Calculated properties

We ran PET-OMat-S (machine-learned potential) on a neutral Cu interstitial in W4SSe7 (P3m1) (36-atom cell, from the pure elements) (remark: doubtful: it includes the strain energy of another functional's geometry) and found that its formation energy is 1.51 eV.
When the (001) surface of InSb (Pa-3) (4.0 Å film) is calculated with DFT-PBEsol, the electron affinity is 3.78 eV. Measurements on InSb (phase not stated) find an electron affinity of 4.59 eV (77 K).
When the (11-20) surface of rhombohedral AuGaTe2 (#160) (6.7 Å thin film) is calculated with DFT-PBEsol, the ionization potential is 4.79 eV.
When the (010) surface of orthorhombic CsPbBr3 (#62) (4.5 Å thin film) is calculated with DFT (LDA), the theoretical smallest direct gap is 3.837 eV.
When a neutral native titanium interstitial (Ti_i) in trigonal TiNbAlC (#164) (32-atom supercell, referenced to the pure elements) is calculated with DFT-r2SCAN, the formation energy is 2.95 eV.
We ran DFT (LDA) on the (11-20) surface of trigonal GaAlP2 (#156) (5.7 Å thin film) and found that its ionization potential is 5.89 eV.
When NbTaV2O8 (Pm) is calculated with DFT-PBE, the mean distance from V to its 6 nearest neighbours is 2.016 Å and the mean distance from Ta to its 6 nearest neighbours is 2.011 Å.
We ran DFT-PBEsol on the (100) surface of tetragonal TiVO4 (#119) (7.5 Å thin film) and found that its density of states within about 0.2 eV of the Fermi level is 0.396 states/eV per atom, its spin polarisation near the Fermi level is 75.46 % and its largest spin moment on one atom is 1.040 μB.
When T2-MgAl2C2 (P-3m1) is calculated with DFT-PBEsol, the lattice constant a is 3.375 Å and the lattice constant c is 5.774 Å. Measurements on it find a = 3.368 Å.
We ran DFT-PBEsol on the neutral carbon vacancy (Vac_C) (next to 1 Mo, 2 Ta and 3 V) in monoclinic V2TaMoC4 (#12) (32-atom supercell, referenced to the pure elements) and found that its formation energy is -0.26 eV.
We ran SevenNet-0 (machine-learned potential) on monoclinic NaLiAl2Si4O12 (#5) and found that its formation energy is -2.79 eV/atom.
When rhombohedral Tl2O (#166) is calculated with DFT-r2SCAN (remark: doubtful), the hole mass (harmonic mean over directions) is 0.269 m_e.
We ran DFT-r2SCAN on the (010) surface of orthorhombic Zn5S2Se2Te (#44) (4.0 Å thin film) (remark: doubtful: it includes the strain energy of another functional's geometry) and found that its surface energy is 0.34 J/m2.
When the neutral carbon vacancy (V_C) (next to 3 Nb and 1 Si) in rhombohedral NbSiC2 (#160) (28-atom supercell, referenced to the pure elements) is calculated with DFT-r2SCAN, the formation energy is 0.83 eV.
When wurtzite AlN (P63mc) is calculated with DFT-r2SCAN, the theoretical band gap is 4.88 eV. In the lab, AlN (P63mc) shows a band gap of 6.02 eV.
We ran DFT (LDA) on phosphorus incorporated on the carbon sublattice (P_C) (site 2 of 7) in rhombohedral HfTa4Nb2C7 (#160) (14.3% P substitution) and found that its density of states within about 0.4 eV of the Fermi level is 0.383 states/eV per atom.
When the neutral gallium vacancy (V_Ga) in hexagonal Hf5Ga3 (#193) (Ga-rich case, periodic cell with 32 atoms) is calculated with LAK (remark: doubtful: it includes the strain energy of another functional's geometry), the formation energy is 3.61 eV.
When SnCuO2 (P4mm) is calculated with DFT-r2SCAN (remark: doubtful), the density of states at the Fermi level is 0.336 states/eV per atom and the mean Fermi velocity is 4.006 10⁵ m/s.
When the (0001) surface of trigonal Te (P3121) (17.9 Å film) is calculated with r2SCAN+rVV10 (remark: doubtful: it includes the strain energy of another functional's geometry), the surface energy is 0.62 J/m2.
When the (11-20) surface of rhombohedral BAlP2 (#160) (8.8 Å thin film) is calculated with DFT-PBEsol, the ionization potential is 5.11 eV.
When the (110) surface of 3C-SiC (#216) (H-terminated 6.2 Å slab) is calculated with SCAN (remark: doubtful: it includes the strain energy of another functional's geometry), the surface energy relative to the bulk and H2 molecules is -0.077 J/m².
We ran DFT-r2SCAN on monoclinic Ga6P3Sb2As (#5) and found that its volume is 23.3 Å³/atom.
We ran rev-vdW-DF2 on tetragonal In2GaAs3 (#119) (remark: doubtful: it includes the strain energy of another functional's geometry) and found that its formation energy is -0.19 eV/atom.
When the (001) surface of cubic InAs (#205) (3.7 Å thin film) is calculated with DFT-r2SCAN, the mean distance to the nearest neighbour is 2.594 Å, the distance between the film's outermost nuclei is 2.459 Å and the shortest distance between two atoms is 2.594 Å.
When the (010) surface of PbSO3 (P21/m) (10.6 Å film) is calculated with DFT-r2SCAN, the electron affinity is 2.82 eV.
When monoclinic CdBiS2Br (#12) is calculated with DFT-PBE, the lattice constant a is 13.25 Å, the lattice constant b is 4.064 Å, the lattice constant c is 9.672 Å, the density is 5.938 g/cm³, the mean distance to the nearest neighbour is 2.659 Å and the β of the conventional cell is 91.81 °. In the lab, it shows a = 12.977 Å (293.15 K, X-ray diffraction, on the paper's own axes).
When germanium incorporated on the aluminum sublattice (Ge_Al) (next to 8 Al, 2 Nb and 2 Ta) in monoclinic TaNbAl6 (#12) (8.33% Ge substitution) is calculated with DFT-PBEsol, the density of states within about 0.4 eV of the Fermi level is 0.272 states/eV per atom.
We ran HSE06@PBE on monoclinic CdSnBr4 (#12) and found that its theoretical band gap is 3.00 eV.
When a neutral native indium interstitial (In_i) in monoclinic InGaAl4As6 (#3) (24-site supercell) is calculated with DFT-r2SCAN, the largest shift of a host atom is 2.418 Å.
We ran PBE0@PBE on the (11-20) surface of CdZnSSe (P3m1) (8.1 Å film) and found that its ionization potential is 7.05 eV.
We ran DFT-r2SCAN on gallium incorporated on the tin sublattice (Ga_Sn) (3-fold site) in monoclinic Sn2Si3C2Ge3 (#8) (on 1 of 6 sublattice sites) and found that its lattice constant a is 6.431 Å, its lattice constant b is 3.713 Å, its lattice constant c is 15.89 Å, its mean distance from the doped site to its 3 nearest neighbours is 2.146 Å and its change in volume per atom is -2.096 %.
We ran DFT-PBE on hexagonal PbCdSSe (#186) and found that its theoretical smallest direct gap is 1.226 eV.